## (100) AlIn$_{2}$P$_{2}$As surface (Imm2), 6.2 Å thick film
HSE06@PBE results
EA: 4.43 eV

## (110) thortveitite-type Sc$_{2}$Si$_{2}$O$_{7}$ surface, 15.4 Å thick film
GGA-PBEsol results
EA: 3.20 eV

## BN (Fmm2), sheet, 3 layers
LDA results
EA: 2.32 eV
measured: BN (cubic, F-43m): electron affinity = -0.3 eV

## (10$\bar{1}$0) hexagonal CdTe surface, 4.0 Å thick film
PBE+D3(BJ) results
EA: 3.50 eV
measured: CdTe (cubic, F-43m): electron affinity = 4.28 eV

## NaBiSSe (R3m), (11-20) surface, 4.1 Å film
GGA-PBEsol results
EA: 2.75 eV

## (100) Cu$_{3}$BrI$_{2}$ surface (Imm2), 4.2 Å thick film
HSE results
EA: 2.46 eV

## (11$\bar{2}$0) InBNP surface (R3m), 6.8 Å thick film
HSE results
EA: 4.09 eV

## (100) Al$_{5}$P$_{4}$As surface (I$\bar{4}$), 17.6 Å thick film
HSE results
EA: 4.39 eV

## BiSnSbTe$_{4}$ (R3m), 2D form, number of layers: 2
GGA-PBE results
remark: doubtful
EA: 4.29 eV

## (11$\bar{2}$0) ZnMgO$_{2}$ surface (P3m1), 8.2 Å thick film
GGA-PBE results
EA: 3.16 eV

## Ga2AlAs3 (I-4m2), (100) surface, 4.1 Å film
HSEsol results
EA: 3.56 eV

## ZnGeAs2, (110) film, about 8 Å thick, with P for the outermost As
HSE results
EA: 4.40 eV

## (010) TiAg$_{2}$BaS$_{4}$ surface (I222), 7.0 Å thick film
rev-vdW-DF2 results
EA: 4.56 eV

## (110) AgNaO surface (I4/mmm), 6.6 Å thick film
PBE+D3 results
EA: 2.17 eV

## monoclinic InSe, 2D form, thickness 1 layer
LDA results
EA: 3.84 eV
measured: InSe (layered, R3m): electron affinity = 4.45 eV (few layers)

## ScBiSeTe$_{2}$, neutral antisite Se on the Te sublattice (SeTe) (next to 2 Bi and 1 Sc) in a sheet, supercell of 20 atoms
GGA-PBE results
remark: doubtful
EA: 4.64 eV

## GaAlO3 (R-3), (11-20) surface, 4.9 Å film
GGA-PBE results
EA: 4.73 eV

## SrPSe$_{3}$, 2D form
GGA-PBE results
EA: 3.73 eV

## ordered AlIn0.5Ga0.5O3 (P-3m1), (10-10) surface plane, 5.4 Å film
HSE06@PBE results
EA: 4.04 eV

## 2H-MoTe2 (P63/mmc), sheet, 1 layer
r²SCAN results
EA: 3.88 eV
measured: MoTe2 (P63/mmc): electron affinity = 4.14 eV (film, 5.6 nm, UPS valence edge combined with the Tauc gap)

## Sr2PdO3, (001) film, about 13 Å thick, with Ba for the outermost Sr
GGA-PBEsol results
EA: 2.05 eV

## SnGeSSe (Pm), sheet, 2 layers
HSE06@PBE results
remark: doubtful
EA: 3.87 eV

## (11$\bar{2}$0) Al$_{2}$GaP$_{3}$ surface (P3m1), 7.7 Å thick film
GGA-PBEsol results
EA: 4.40 eV

## (010) AlIn$_{2}$P$_{3}$ surface (Imm2), 6.1 Å thick film
PBE+D3(BJ) results
EA: 4.51 eV

## (101) BiSc$_{2}$O$_{4}$Br surface (P4/mmm), 10.8 Å thick film
HSEsol results
EA: 2.54 eV

## tetragonal BaO2 (I4/mmm), (001) surface, 10.4 Å film
HSE06@PBE results
EA: 1.60 eV

## CrCoCl$_{6}$, 2D form
GGA-PBEsol results
EA: 5.33 eV

## (100) Al$_{3}$PAs$_{2}$ surface (I$\bar{4}$m2), 7.9 Å thick film
HSE06@PBE results
EA: 4.00 eV

## Bi2O2Te (I4/mmm), (101) surface, 7.6 Å film
r²SCAN results
EA: 3.17 eV

## LuLaO$_{3}$, (11$\bar{2}$0) thin film, thickness ≈ 8 Å, indices referred to the ordered cell, Y substituted for the outermost La
PBE0@PBE results
EA: 1.20 eV

## (11$\bar{2}$0) 15R-ZnS surface (R3m), 7.7 Å thick film
GGA-PBE results
EA: 3.62 eV
measured: ZnS (cubic, F-43m): electron affinity = 3.9 eV (298 K)

## CdZnTe2 (P3m1), (11-20) surface, 8.8 Å film
LDA results
EA: 3.97 eV